Calculated properties

Calculations on Co2Mn3O8 in P63mc with r²SCAN+U yield a V/N of 10.2 Å3/atom. As measured, Co2Mn3O8 (Pmn21) has a volume of 10.16 Å³/atom (diffraction).